FeNb3Se10 (Pm); r2SCAN+rVV10; volume: 22.1 Å³/atom
K3NpO4(O2) (P21/c); r2SCAN; volume: 17.0 Å³/atom
Y2MnSbO7 (Imma); r2SCAN+U; volume: 12.2 Å³/atom
Ti7Cl16 (P21/c); r2SCAN+U; volume: 24.3 Å³/atom; vs experimental value: Ti7Cl16 (Pnnm): volume 21.57 Å³/atom (diffraction)
Hf2FeAl3 (R-3m); r2SCAN; volume: 16.5 Å³/atom
Ag5NpO5 (C2/m); r2SCAN; volume: 14.4 Å³/atom
Mg8In2Ga (C2/m); r2SCAN; volume: 21.7 Å³/atom
Mn5Al (Cmmm); r2SCAN; volume: 13.8 Å³/atom
SrCu2GaAl (Imm2); r2SCAN; volume: 19.1 Å³/atom
Ag2MnInS4 (I-4); r2SCAN; volume: 23.1 Å³/atom
K3US4 (P2/c); r2SCAN+rVV10; volume: 28.1 Å³/atom
Zr6O (Pnma); r2SCAN; volume: 20.5 Å³/atom
ZrMn11B (P1); r2SCAN; volume: 14.0 Å³/atom
K2AgPS4 (P-1); r2SCAN+rVV10; volume: 24.9 Å³/atom
C16H17ClO2Sn (Cc); r2SCAN+rVV10; volume: 10.5 Å³/atom
SrCa4P8 (C2/m); r2SCAN; volume: 23.1 Å³/atom